Simulation summary

r²SCAN+U predicts that Li3ZnF5 (I41) (no spin) has a computed E_g^dir of 6.05 eV.
r²SCAN gives B2CoCr3 (Fmm2, #42) a heat of formation of -0.19 eV per atom.
GGA-PBE predicts that B2O3 (I2_13, #199) has a computed E_g^dir of 6.16 eV.
GGA-PBE gives AsNbSi (P4/nmm, #129) a volume of 16.3 Å³ per atom. In experiments on it, the volume is 16.04 Å³/atom (diffraction).
PBE0 gives HeSiO2 (R32) a computed E_g^dir of 9.57 eV, a calculated density of 2.12 g/cm^3 and an E_hull (compound itself excluded from the hull) of 17 meV atom⁻¹.
GGA-PBE gives B4Os4Y (P4_2/nmc, #137) a heat of formation of -0.28 eV per atom.
rev-vdW-DF2 predicts that C4H2S4 (P1, #1) has a heat of formation of 0.20 eV per atom.
r²SCAN+rVV10 gives Rb2ScInCl6 (Fm-3m) a calculated density of 2.84 g/cm^3, an E_hull (compound itself excluded from the hull) of 72 meV atom⁻¹ and a crystal binding energy relative to isolated atoms of 3.76 eV per atom.
HSE gives rock-salt CaTe a computed bandgap energy of 2.29 eV. Experimentally, CaTe (Fm-3m) has an optical gap of 4.1 eV.
GGA-PBE predicts that MnNaO6Si2 (C2/c, #15) has a calculated density of 3.48 g/cm^3, an E_hull (compound itself excluded from the hull) of 18 meV atom⁻¹ and a crystal binding energy relative to isolated atoms of 5.64 eV per atom. In the lab, MnNaO6Si2 (C2/c) shows a density of 3.51 g/cm³ (clinopyroxene).
r²SCAN+rVV10 predicts that ClLiNa6Se3 (P6_3mc, #186) has a volume of 23.4 Å³ per atom.
r²SCAN+rVV10 gives Be2Cs2PtSe4 (C2/m, #12) (non-spin-polarized) a heat of formation of -1.03 eV per atom.
rev-vdW-DF2 gives BCLi (P6_3/mmc, #194) a computed bandgap energy of 0.90 eV.
HSE gives AgB2CsSe4 (Ima2, #46) a computed bandgap energy of 2.49 eV.
r²SCAN gives GaMg2Y (Cmcm, #63) a magnetization M of 0.00 μB per atom.
DD-r²SCANH with spin-orbit coupling gives Rb3AuC4 (I4/mmm) a computed bandgap energy of 4.77 eV.
GGA-PBE gives GaHfPd (P-6m2, #187) a bulk elastic modulus of 135 GPa.
r²SCAN+U+rVV10 gives Al2H3O6V (Pmn2_1, #31) a volume of 7.4 Å³ per atom.
r²SCAN gives Li3Sc2Mg2B2 (P-6m2) a heat of formation of -0.30 eV per atom.
r²SCAN predicts that O6RuScSr2 (I4/m, #87) has a volume of 12.7 Å³ per atom.
r²SCAN predicts that FeO4Ru (Cmmm, #65) has a calculated density of 5.91 g/cm^3, an E_hull (compound itself excluded from the hull) of -30 meV atom⁻¹, a crystal binding energy relative to isolated atoms of 5.06 eV per atom and a total density of states (TDOS) at E_F of 0.13 per eV per atom.
GGA-PBE gives Co3AuN (Pm-3m) a maximum local magnetic moment of 1.37 μ_B, a magnetisation μ_0M of 0.91 T, an abs(P(E_F)) of 69 % and an energy change from FM to the most stable non-FM ordering of 65 meV per magnetic atom.
r²SCAN predicts that BaO4S (F-43m, #216) has a heat of formation of -2.30 eV per atom. Experimentally, BaO4S (Pnma) has a formation enthalpy of -1465 kJ/mol (298.15 K).
GGA-PBE predicts that B5GeHf3 (P-6m2, #187) has a heat of formation of -0.87 eV per atom.